Simulation summary

Formula & Symmetry & Case & Method & Remark & Result & expt. \\
\hline
Zr$_{4}$GaC$_{2}$P & #187 & - & HSE06 & - & volume per atom 16.3 Å3/atom & - \\
CuAu-ordered CuInTe2 & P-4m2 & - & r2SCAN & - & incompressibility 49 GPa & CuInTe2 (I-42d): bulk modulus 36 GPa \\
TaWMo$_{2}$ & #65 & - & HSE06 & without LO-TO splitting & highest-frequency Γ mode without LO–TO splitting 243 cm⁻¹ & - \\
Pb4F4I3Br & I4mm & - & vdW-DF3-opt1 & - & E$_{f}$ -1.76 eV/atom & - \\
CdYAsSe & #160 & - & RPA@r²SCAN & - & E$_{f}$ -0.94 eV/atom & - \\
CsRbThBaS$_{4}$ & #10 & in the CsRbThPbS$_{4}$ lattice & MACE-MPA-0 (machine-learned potential) & - & minimum optical phonon frequency ω$_{min}$ at the Γ point (imaginary modes negative) 49.36 cm⁻¹ & - \\
LiAgGa2Te4 & I-4 & - & PBEsol & - & minimum optical phonon frequency ω$_{min}$ at the Γ point (imaginary modes negative) 35.86 cm⁻¹ & - \\
half-Heusler HfIrSb & #216 & - & LAK & - & CBM effective mass 0.19 mₑ & - \\
InAl$_{3}$As$_{2}$Sb$_{2}$ & #160 & - & r2SCAN & - & volume per atom 27.5 Å3/atom & - \\
TaAgAl & I4mm & - & PET-OMat-S (machine-learned potential) & - & volume per atom 17.0 Å3/atom & - \\
SrTaIr$_{2}$Al & #119 & - & r2SCAN & - & near-Fermi-level density of states (DOS, window half-width ≈ 0.2 eV) 0.675 states/eV per atom; direction-averaged Drude plasma frequency 3.345 eV; intraband plasma energy for polarisation parallel to the basal plane 3.418 eV; ω$_{p}$ ∥ c 3.193 eV; direction-averaged resistivity scaling figure of merit (ρ$_{0λ}$) 16.92 10⁻¹⁶ Ω m²; product of resistivity and electron mean free path in the ab plane 16.10 10⁻¹⁶ Ω m² & - \\
SnGeSi$_{4}$ & #119 & applied [110]–[001] shear of +1.2% & HSE06 & - & calculated smallest direct gap 0.849 eV & - \\